With WC, we obtain for Rb₃SF (Pm3̄m) a formation energy per atom of -1.62 eV atom⁻¹.
With HSE06+D3(BJ), we obtain for C₁₇H₂₂B₁₀ (P1̄) (at 0.5 GPa) (remark: doubtful: the cell isn't fully relaxed) a calculated lowest direct bandgap of 2.799 eV and a directional harmonic mean hole mass ⟨1/m_h*⟩⁻¹ of 3.984 m_e.
With DFT (PBEsol), we obtain for PtPdSi₂ (P2₁/m) (+3.6% biaxial strain in the (010) plane) a mean density of states in a window of roughly ±0.2 eV centred on E_F of 0.273 states/eV per atom, an E(ε) − E(0) of 20.85 meV per atom and a half-trace of the in-plane stress tensor (compression negative) of 5.754 GPa.
Calculations on In₇P₅As₂ (I4̄m2) with vdW-DF-cx yield a directional harmonic mean hole mass ⟨1/m_h*⟩⁻¹ of 0.073 m_e.
With DFT (PBEsol), we obtain for SrMg2Hg6 (Immm) a lattice constant a of 3.673 Å, a lattice parameter b of 8.261 Å, a cell parameter along the c axis of 14.13 Å, a density of 10.37 g/cc and a ⟨d_NN⟩ of 2.908 Å.
Calculations on HfCo₄Al₅ (P4/mmm) with DFT-LDA (remark: doubtful: it includes the strain energy of another functional's geometry) yield a formation energy per atom of -0.60 eV atom⁻¹.
With hybrid DFT (HSE06), we obtain for Pb₂CdSnS₄ (R3m) a calculated lowest direct bandgap of 0.888 eV.
With GW (G0W0 from r2SCAN), we obtain for Sc₂H₂FBr₃ (P3m1) (+2.25% shear strain between [11-20] and [0001]) a calculated lowest direct bandgap of 5.042 eV.
Calculations on RhCu6 (R-3m) with SCAN (remark: doubtful: it includes the strain energy of another functional's geometry) yield a formation energy per atom of 0.04 eV atom⁻¹.
With r2SCAN+rVV10, we obtain for SnSi₉C₂ (P3m1) an atomic volume of 18.8 Å³/atom.
With SCAN, we obtain for chalcopyrite CuBSe₂ (I4̄2d) (at 6 GPa) a directional harmonic mean hole mass ⟨1/m_h*⟩⁻¹ of 0.393 m_e.
With optB88-vdW, we obtain for CdAlBr₅ (Immm) a min. optical phonon freq. at Γ (imag. as negative) of -57.29 1/cm.
With GW (G0W0 from HSE06), we obtain for GeSe₂ (I4̄2d) (+1.6% biaxial strain in the (001) plane) a calculated lowest direct bandgap of 3.443 eV. In the lab, unstrained GeSe2 (P21/c) shows a band gap of 2.5 eV (crystalline).
Calculations on AlB2-type MnB₂ with AM05 yield a mean density of states in a window of roughly ±0.4 eV centred on E_F of 0.275 states/eV per atom and a largest single-site spin moment (m_max) of 2.356 μB. Experiment gives MnB2 (P6/mmm) an ordered moment of 2.6 μB (for Mn, by neutron diffraction).
Calculations on CO2-III (Cmce) (at 6 GPa) with RS-DDH yield a calculated lowest direct bandgap of 11.93 eV.
Calculations on TaW₂Ru (Fm3̄m) with r2SCAN+SOC yield a mean density of states in a window of roughly ±0.2 eV centred on E_F of 0.821 states/eV per atom and a Fermi velocity averaged over the Fermi surface of 3.503 10⁵ m/s.
Calculations on NbPt (Pm3̄m) with hybrid DFT (HSE06) yield a calculated VBM–CBM gap of 0.00 eV. As measured, NbPt (phase not stated) has a band gap of 0 eV (a metal, no gap).
Calculations on MnRh₂Ga (Fm3̄m) (spins parallel) with N12 yield a largest single-site spin moment (m_max) of 3.304 μB.
With DFT (r2SCAN), we obtain for β-BeO a directional harmonic mean hole mass ⟨1/m_h*⟩⁻¹ of 1.238 m_e and a median ħω of optical transitions of 15.16 eV.
Calculations on Sc₂ZrPd (P4/mmm) (+0.5% biaxial strain in the (001) plane) with DFT-LDA yield a Fermi velocity averaged over the Fermi surface of 2.942 10⁵ m/s.
With MACE-MPA-0 (machine-learned potential), we obtain for Ta3NbRu2 (P-1) an atomic volume of 16.6 Å³/atom.
With DFT (r2SCAN), we obtain for Zn₃STe₂ (C222) (P2 order) an atomic volume of 23.1 Å³/atom.
Calculations on CoPd₅ (R32) with rSCAN yield a mean density of states in a window of roughly ±0.2 eV centred on E_F of 1.111 states/eV per atom, a spin polarisation in the vicinity of the Fermi level of -73.18 % and a largest single-site spin moment (m_max) of 2.389 μB.
Calculations on CdSnZn₂Te₄ (I4̄) (+1.5% biaxial strain in the (001) plane) with PET-MAD-S 1.6 (machine-learned potential) yield an E(ε) − E(0) of 1.435 meV per atom and a half-trace of the in-plane stress tensor (compression negative) of 0.459 GPa.
Calculations on CdHfF₆ (P4/mmm) (P4/mmm order with 67% unlike pairs) with DFT (PBEsol) yield an atomic volume of 19.0 Å³/atom.
Calculations on In2Al4As3Sb3 (P3m1) with DFT-LDA yield an atomic volume of 27.3 Å³/atom.
Calculations on L21 Co₂FeSi (+5.4% shear strain between [001] and [110]) with WC yield a magnetic moment of 1.29 Bohr magnetons per atom. As measured, unstrained Co2FeSi (L2_1 Heusler, Fm-3m) has a saturation moment per atom of 1.492 μB (5 K, SQUID magnetometry).
With evGW0@r2SCAN, we obtain for a sheet of W₂S₂SeTe a calculated VBM–CBM gap of 2.42 eV.
With revPBE0, we obtain for Cs3Tl2GaO6 (C2/m) a calculated VBM–CBM gap of 3.13 eV.
Calculations on NiWO4 (P2/c) (at 8 GPa) with hybrid DFT (HSE06) yield a largest single-site spin moment (m_max) of 1.709 μB. Experimentally, NiWO4 (P2/c) has an ordered moment of 2.25 μB (for Ni, by neutron diffraction, on a single crystal).
Calculations on Sn₂CdZnSe₄ (I4̄2m) with PET-OMat-S (machine-learned potential) yield a formation energy per atom of -0.39 eV atom⁻¹.
Calculations on elpasolite Cs₂KGaF₆ with PET-OMat-S (machine-learned potential) yield a polycrystalline shear modulus in the Voigt-Reuss-Hill approximation of 16.39 GPa, a Hill Young's modulus E_H of 41.96 GPa, an elastic constant C11 of 58.62 GPa, an elastic constant C12 of 18.43 GPa, an elastic constant C44 of 14.29 GPa and a Hill-averaged Poisson ratio of 0.280.